Compound & Symmetry & Case & Theory & Remark & Result & lab value \\
\hline
Ti-Nb-Cu compound TiNbCu$_4$ & F$\bar{4}$3m & - & MACE-MPA-0 (machine-learned potential) & - & formation energy from the elements 0.04 eV/atom & - \\
W3MoSe4Te3S & Pm & +2.25% shear strain between [100] and [010] & PBE+D3(BJ) & - & calculated E$_g$ (direct) 0.811 eV & - \\
corundum-type manganese sesquioxide & - & - & DFT-PBEsol & not the ground state & V/N 9.4 A^3/atom & Mn2O3 (Ia-3): volume 10.44 Å³/atom (diffraction) \\
BAlP2 & R3m & - & DFT-PBE & - & wavenumber of the lowest-lying optical phonon at the Brillouin zone centre (negative if imaginary) 137.5 cm-1; relative permittivity ε$_r$ (electronic contribution, averaged over directions) 9.630 & - \\
wurtzite AlSb & P63mc & +1% biaxial strain in the (11-20) plane & DFT-PBE & - & calculated E$_g$ (direct) 0.984 eV & unstrained AlSb (cubic): smallest direct gap 2.3 eV (4.2 K, at the Γ point) \\
Lu$_2$SiGe & Pmn2$_1$ & - & PBEsol+D3(BJ) & doubtful: it includes the strain energy of another functional's geometry & formation energy from the elements -0.93 eV/atom & - \\
Ta4NbN5 & P-6m2 & - & DFT-PBEsol & - & c$_{33}$ 849.3 GPa; c$_{44}$ 251.3 GPa; VRH Poisson's ratio 0.214; polycrystalline P-wave velocity 7.092 km/s; isotropic aggregate V$_S$ 4.277 km/s; Θ$_D$ (elastic) 640.3 K & - \\
cubic zinc(II) selenide & - & under uniaxial strain of +2% in the [111] direction & MACE-MPA-0 (machine-learned potential) & - & V/N 24.0 A^3/atom & unstrained ZnSe (F-43m): volume 22.76 Å³/atom (diffraction) \\
anti-Ruddlesden-Popper Sr$_4$P$_2$O & I4/mmm & biaxially strained by +3% in the (001) plane & revPBE+D3(BJ) & - & directionally averaged hole effective mass (harmonic mean) 0.539 m_e & - \\
strontium lead niobium oxide (Sr$_2$PbNbO$_6$) & Fm$\bar{3}$m & - & MACE-MPA-0 (machine-learned potential) & - & formation energy from the elements -2.40 eV/atom & - \\
barium titanium vanadium sulfide (Ba$_2$TiVS$_6$) & P$\bar{3}$m1 & - & DFT-PBEsol & - & V/N 21.5 A^3/atom & - \\
calcium copper oxide (CaCu$_2$O$_4$) & I4$_1$/a & biaxially strained by -1.5% in the (001) plane & DFT-PBEsol & - & effective mass of electrons 2.68 m_e & - \\
CsCl-type SiRu & Pm$\bar{3}$m & in the unit cell of AlRu & PET-OMat-S (machine-learned potential) & without LO-TO splitting & top zone-centre optical mode 168 cm-1 & - \\
magnesium mercury oxide (Mg$_3$HgO$_4$) & Cm & - & MACE-MPA-0 (machine-learned potential) & - & bulk elastic modulus 94 GPa & - \\
NbAg & P4/mmm & - & DFT-PBEsol & - & cell parameter a 2.743 Å; lattice parameter c 4.469 Å; ρ$_{calc}$ 9.917 g/cm³; average nearest-neighbor distance ⟨d$_{NN}$⟩ 2.743 Å; min. Ag–1NN distance 2.743 Å; longest center-to-vertex distance in the Ag coordination polyhedron 2.959 Å & - \\
GeSi$_3$ & P3m1 & - & DFT (LDA) & without LO-TO splitting & top zone-centre optical mode 493 cm-1 & Si0.75Ge0.25 (diamond-type random alloy, Fd-3m): highest zone-centre phonon 502 cm⁻¹ (film, 300 K, Raman scattering) \\
WC-type NbN & P-6m2 & - & DFT (r2SCAN) & - & near-Fermi-level density of states (DOS, window half-width ≈ 0.2 eV) 0.084 states/eV per atom & - \\
Na$_3$BiSbCl$_9$ & P3m1 & - & DFT-PBEsol & - & effective mass of electrons 0.86 m_e & - \\
Fe-Co-Ni compound Fe$_4$CoNi$_5$ & P4/mmm & - & PET-OMat-S (machine-learned potential) & - & G$_{Hill}$ 85.71 GPa; modulus of elasticity (Hill average) 220.8 GPa; c$_{11}$ 334.6 GPa; c$_{12}$ 32.94 GPa; c$_{13}$ 139.2 GPa; c$_{33}$ 280.4 GPa & - \\
Ge$_5$SiN$_8$ & F$\bar{4}$3m & biaxially strained by -1% in the (001) plane & HSE06@PBE & - & calculated E$_g$ (direct) 3.103 eV & - \\
SnGeSi & P$\bar{3}$m1 & uniaxial [11$\bar{2}$0] strain of -2.25%, laterally clamped & GFN1-xTB (tight binding) & - & strain-induced change in total energy 4.311 meV atom⁻¹; applied uniaxial stress (σ > 0 for tension) -2.348 GPa & - \\
Ga$_2$SbBi & R3m & - & hybrid DFT (HSE06) & - & calculated bandgap energy 0.00 eV & - \\
GeSiCSn & P3m1 & - & PET-MAD-S 1.6 (machine-learned potential) & - & V/N 18.4 A^3/atom & - \\
hafnium zirconium tantalum nitride (HfZr$_2$Ta$_3$N$_6$) & Pmm2 & - & DFT-PBE & - & near-Fermi-level density of states (DOS, window half-width ≈ 0.4 eV) 0.369 states/eV per atom & - \\
LiMg2Ag & Fm-3m & +1.5% uniaxial strain along [111] & MACE-MPA-0 (machine-learned potential) & - & strain-induced change in total energy 1.076 meV atom⁻¹; applied uniaxial stress (σ > 0 for tension) 1.214 GPa & - \\
indium gallium oxide (InGa$_3$O$_6$) & R3 & - & DFT-PBEsol & - & effective mass of electrons 0.20 m_e & - \\
lithium silver fluoride (Li$_2$AgF$_4$) & Cmmm & - & DFT-PBE & - & V/N 12.7 A^3/atom & - \\
Mo$_3$WS$_5$Se$_3$ & P3m1 & biaxially strained by -0.8% in the (0001) plane & PBE+D3(BJ) & - & cell parameter a 3.170 Å; lattice parameter c 24.72 Å; ρ$_{calc}$ 6.706 g/cm³; average nearest-neighbor distance ⟨d$_{NN}$⟩ 2.429 Å; min. Mo–1NN distance 2.394 Å; longest center-to-vertex distance in the Mo coordination polyhedron 2.517 Å & - \\
cadmium sulphide & P6$_3$mc & - & hybrid DFT (HSE06) & - & calculated bandgap energy 2.22 eV & CdS (wurtzite, zincblende): band gap 2.42 eV (300 K, direct) \\
orthorhombic nickel germanide & - & biaxially strained by -1% in the (001) plane & MACE-MPA-0 (machine-learned potential) & - & V/N 13.6 A^3/atom & unstrained NiGe (Pnma): volume 13.40 Å³/atom (diffraction) \\
chromium arsenide & P6$_3$/mmc & - & DFT-PBE & - & cell parameter a 3.649 Å; lattice parameter c 5.629 Å; ρ$_{calc}$ 6.495 g/cm³; average nearest-neighbor distance ⟨d$_{NN}$⟩ 2.533 Å & CrAs (B31 (MnP type), Pnma): density 6.81 g/cm³ \\
CuCl & F-43m & on the lattice of CuBr & DFT-PBE & - & average nearest-neighbor distance ⟨d$_{NN}$⟩ 2.488 Å; average of the 4 shortest interatomic distances from the Cl site 2.488 Å & - \\